| Formula | Symmetry | Case | Theory | Remark | Result | experiment |
|---|---|---|---|---|---|---|
| rhombohedral Bi2Se3 | R-3m | sheet, 2 layers | PBEsol+D3 | - | electron effective mass 0.10 m_e | - |
| Ge5SiN8 | R-3m | B substituting for Ge (4-fold site), 1 in 10 | r²SCAN | - | substitution energy E_sub 2.19 eV | - |
| AuCuSnBi | P3m1, no. 156 | - | GGA-PBE | - | lattice parameter along the a axis 4.445 Å; c-axis length 5.373 Å | - |
| α-Ta | - | substitutional Au atom (AuTa), 1 in 32 | GGA-PBEsol | - | lattice parameter along the a axis 3.277 Å; average of the 8 shortest interatomic distances from the doping site 2.864 Å; relative change in volume per atom -0.264 % | - |
| ordered Si0.5Sn0.5 | R-3m, no. 166 | Co replacing Si (CoSi), 1 in 14 | GGA-PBEsol | - | lattice parameter along the a axis 4.234 Å; c-axis length 20.54 Å; average of the 4 shortest interatomic distances from the doping site 2.370 Å; relative change in volume per atom -1.062 % | - |
| Na5Cl3I2 | C2/m | (100) surface, 12.3 Å film | HSE06@PBE | - | theoretical lowest direct bandgap 4.623 eV | - |
| Ni2CuZn3 | P4/mmm, no. 123 | - | GGA-PBEsol | - | incompressibility 157 GPa | - |
| spinel MgIn2O4 | Fd-3m, no. 227 | neutral In vacancy (VIn), 28-atom cell | GGA-PBE | doubtful | net spin magnetic moment per cell 2.999 Bohr magnetons | - |
| ZrCuSiAs | P4/nmm, no. 129 | (100) surface, 7.3 Å film | optB88-vdW | - | work function φ 4.57 eV | - |
| ordered Sn0.5Si0.5C | P3m1, no. 156 | neutral C vacancy (VC) (site 1 of 6), 36-atom cell, from the pure elements | BLYP | doubtful: it includes the strain energy of another functional's geometry | formation energy E_f 0.95 eV | - |
| NaPO2 | Imm2, no. 44 | - | GGA-PBEsol | - | mean atomic volume 15.4 Å^3/atom | - |
| HfZrGeTiO8 | I-4, no. 82 | neutral Zr-on-Ge antisite (ZrGe), 60-atom cell, from the pure elements | GGA-PBEsol | - | formation energy E_f -4.32 eV | - |
| BaMg4La | F-43m, no. 216 | neutral Mg vacancy (VMg), 24-atom cell | GGA-PBEsol | - | average nearest-neighbor outward relaxation at the defect site 0.031 Å; largest displacement magnitude among host-lattice atoms 0.082 Å | - |
| HfTiCu2Si4 | P4mm, no. 99 | - | GGA-PBE | - | lattice parameter along the a axis 3.642 Å; c-axis length 8.774 Å; ρ 6.645 g/cm³; mean distance to the closest neighbouring atom 2.524 Å; average distance between Ti and its 12 nearest neighbours 2.740 Å | - |
| B1 SrO | - | - | PBE+D4 | - | theoretical lowest direct bandgap 3.348 eV | smallest direct gap 5.79 eV (at X, at an unstated temperature, by optical measurements, on a single crystal) |
| Hf2ZrS2Se4 | Cm, no. 8 | - | MACE-MPA-0+D3(BJ) (machine-learned potential) | - | VRH shear modulus G 25.92 GPa; E_Hill 62.64 GPa | - |
| GeSb2SeTe3 | R3m, no. 160 | 2D sheet, 1 layer | r2SCAN+rVV10 | doubtful: it includes the strain energy of another functional's geometry | formation energy per atom -0.10 eV per atom | - |
| Zn3CdTe3Se | R3m | - | r²SCAN | - | ρ 5.590 g/cm³; mean distance to the closest neighbouring atom 2.581 Å; lattice parameter along the a axis 8.638 Å; c-axis length 10.62 Å; average distance between Te and its 4 nearest neighbours 2.685 Å; average distance between Se and its 4 nearest neighbours 2.552 Å | - |
| InAu2Bi | P-6m2, no. 187 | - | SCAN | doubtful: it includes the strain energy of another functional's geometry | formation energy per atom -0.18 eV per atom | - |
| Sn3Ge3N8 | Pm | neutral Sn vacancy (site 1 of 3), 28-atom cell, from the pure elements | GGA-PBE | doubtful: it includes the strain energy of another functional's geometry | formation energy E_f 7.56 eV | - |
| CdSb | Pbca | - | DFT-LDA | - | mean atomic volume 27.6 Å^3/atom | volume 28.46 Å³/atom (diffraction) |
| ordered TiGa0.5Al0.5 | Pmmm, no. 47 | (110) surface, 4.6 Å film | GGA-PBE | - | theoretical band-gap energy 0.00 eV | - |
| ordered Hf0.25Ti0.75N | Cmmm, no. 65 | - | GGA-PBEsol | - | DOS near EF (about ±0.4 eV) 0.396 states/eV per atom | - |
| SrPbRu2O6 | I-42m, no. 121 | - | r²SCAN | - | theoretical band-gap energy 0.00 eV | - |
| Y4HfZrSi2O14 | Cm, no. 8 | - | DFT-LDA | doubtful | hole effective mass (harmonic mean over directions) 1.681 m_e | - |
| NiCuAl3 | P3m1 | (11-20) surface, 6.1 Å film | GGA-PBE | - | work function φ 4.52 eV | - |
| marcasite-type RuAs2 | Pnnm | Ir substituting for Ru, 1 in 8 | GGA-PBEsol | - | substitution energy E_sub 0.13 eV | - |
| C40 NbSi2 | - | (0001) surface, 4.4 Å film | DFT-LDA | doubtful: it includes the strain energy of another functional's geometry | surface energy 2.42 J/m2 | - |
| MgSiO3 | C2/m, no. 12 | Cl replacing O (ClO) (site 2 of 3), 1 in 18 | DFT-LDA | - | substitution energy E_sub 6.31 eV | - |
| HfTiZr2O8 | C222, no. 21 | - | SevenNet-0 (machine-learned potential) | - | formation energy per atom -3.33 eV per atom | - |
| InI | Cmcm, no. 63 | (100) surface, 4.7 Å film | r²SCAN | - | E_vac − E_VBM 5.60 eV | - |
| Mg3Sb2 | C2/m, no. 12 | - | r²SCAN | - | theoretical band-gap energy 0.55 eV | Mg3Sb2 (P-3m1): band gap 0.82 eV (0 K) |